| crystal | space group | system | method | remark | result | measured |
|---|---|---|---|---|---|---|
| MgGa2GeN4 | #121 | [001] axis strained uniaxially by -0.5% | PBEsol | without LO-TO splitting | ω_max(Γ) 709 cm⁻¹ | - |
| GdGaO3 | #12 | - | r2SCAN | - | me* 0.38 mₑ | - |
| CuCdScS3 | #8 | same cell size and shape as CuCdGaS3 | HSE06 | without LO-TO splitting | ω_max(Γ) 408 cm⁻¹ | - |
| RhPdNi2Ge2 | P4mm | - | PBEsol | - | electronic density of states near the Fermi level (within about 0.4 eV) 0.431 states/eV per atom | - |
| MgZn2O3 | #139 | - | MS-B86bl | doubtful: the cell isn't fully relaxed | theoretical bandgap 1.59 eV | MgZn2O3 (alloy, P63mc): band gap 3.99 eV (film, optical transmission) |
| Ag2GeSSe2 | Cmc21 | - | PBEsol | - | atomic volume 23.6 Å^3/atom | - |
| In3BAsSb3 | #160 | - | PBEsol | - | electronic density of states near the Fermi level (within about 0.2 eV) 0.107 states/eV per atom; modulus of rigidity (Hill average) 23.48 GPa; Hill Young's modulus EH 61.21 GPa; second-order elastic constant C11 78.44 GPa; second-order elastic constant C12 35.88 GPa; second-order elastic constant C13 32.73 GPa | - |
| L10 VPt | - | (001) biaxial strain, ε = +2% | WC | - | electronic density of states near the Fermi level (within about 0.2 eV) 0.820 states/eV per atom; mean Fermi velocity ⟨vF⟩ 3.927 10⁵ m/s; strain energy Es 16.86 meV/atom; ⟨σ∥⟩ (tension positive) 8.492 GPa | - |
| Ni5GeSn | #123 | - | HSE06 | - | atomic volume 12.9 Å^3/atom | - |
| ReNiB2 | #38 | - | r2SCAN | - | atomic volume 9.0 Å^3/atom | - |
| W4TaN5 | #187 | - | PBEsol | - | compression modulus 396 GPa | - |
| NaLiS | F-43m | - | PET-MAD-S 1.6+D3(BJ) (machine-learned potential) | - | longitudinal acoustic velocity (polycrystalline average) 5.697 km/s; speed of sound (shear waves, polycrystal) 3.014 km/s; Debye temperature derived from elastic moduli 375.8 K | - |
| Ag2CaSiSSe3 | #8 | - | BEEF-vdW | - | formation energy from the elements -0.72 eV/atom | - |
| CsNaLi2Se2 | #99 | - | PBEsol | - | lowest Γ-point phonon frequency excluding acoustic modes (imaginary reported as negative) 61.75 cm⁻¹; orientationally averaged electronic relative permittivity εr,∞ 4.332; isotropic average of the lattice thermal conductivity tensor at room temperature 1.402 W/m-K; κph(300 K) perpendicular to the c axis 1.784 W/m-K; phonon thermal conductivity along the c-axis at room temperature 0.638 W/m-K; directionally averaged lattice thermal conductivity at room temperature without isotope scattering 1.414 W/m-K | - |
| Y2CuAl3 | #156 | - | PBEsol | - | c-axis resistivity–mean free path product 46.40 10⁻¹⁶ Ω m²; isotropic Poisson ratio (VRH) 0.221; longitudinal acoustic velocity (polycrystalline average) 5.836 km/s; speed of sound (shear waves, polycrystal) 3.491 km/s; Debye temperature derived from elastic moduli 423.4 K | - |
| Bi3SbTe6 | #6 | - | r2SCAN+D4 | - | formation energy from the elements -0.24 eV/atom | - |
| Ta2Ru3 | #69 | - | r2SCAN | - | electronic density of states near the Fermi level (within about 0.4 eV) 0.604 states/eV per atom | - |
| SrLi2S2 | #164 | - | rev-vdW-DF2 | - | lowest Γ-point phonon frequency excluding acoustic modes (imaginary reported as negative) 155.9 cm⁻¹ | - |
| Au3TaSeTe3 | #160 | - | optB88-vdW | without LO-TO splitting | ω_max(Γ) 229 cm⁻¹ | - |
| YFeSi2 | #12 | - | PBEsol | - | electronic density of states near the Fermi level (within about 0.4 eV) 0.669 states/eV per atom; highest Gamma-point phonon wavenumber of the calculated cell 401.8 cm⁻¹ | - |
| Ti4Co7Ni | #10 | P = 5 GPa | EAM (force field) | - | lowest Γ-point phonon frequency excluding acoustic modes (imaginary reported as negative) 68.53 cm⁻¹ | - |
| Na2MgHgF6 | R3 | -1% uniaxial strain along [1-100] | HSE06 | - | theoretical bandgap 5.03 eV | - |
| Fe3CoPd2 | #123 | same cell size and shape as Fe3CoNi2 | r2SCAN | - | magnetic moment per atom 1.81 μ_B/atom | - |
| MgZr2Rh | #99 | P = 6 GPa | HISS | - | lowest Γ-point phonon frequency excluding acoustic modes (imaginary reported as negative) 139.8 cm⁻¹ | - |
| PtPdCu6 | P4/mmm | - | PBEsol | without LO-TO splitting | ω_max(Γ) 246 cm⁻¹ | - |
| Zr2Zn2Ag2InAl | #115 | - | HSE06 | - | electronic density of states near the Fermi level (within about 0.2 eV) 0.272 states/eV per atom | - |
| C | Fd-3m | - | LDA | - | static εr 5.8 | static permittivity 5.8 (diamond) |
| Li2BiSbSe4 | #10 | - | PBEsol | - | hole conductivity effective mass (directional harmonic mean) 0.726 mₑ; modulus of rigidity (Hill average) 25.56 GPa; Hill Young's modulus EH 63.86 GPa; isotropic Poisson ratio (VRH) 0.249; longitudinal acoustic velocity (polycrystalline average) 3.575 km/s | - |
| Ga2AlNSb2 | #119 | - | r2SCAN | - | formation energy from the elements 0.47 eV/atom | - |
| Ta2V2CN | #6 | - | PBEsol+DMFT | - | largest persistent d-electron local moment in the paramagnet 0.188 μB; maximum equal-time d-shell moment 1.813 μB; m*/m_band 1.218 | - |
| RuCu8 | I4/mmm | - | PET-OMat-S (machine-learned potential) | - | lowest Γ-point phonon frequency excluding acoustic modes (imaginary reported as negative) 132.3 cm⁻¹ | - |
| PdNiAgSn | I-4m2 | - | mBEEF | doubtful: it includes the strain energy of another functional's geometry | formation energy from the elements -0.21 eV/atom | - |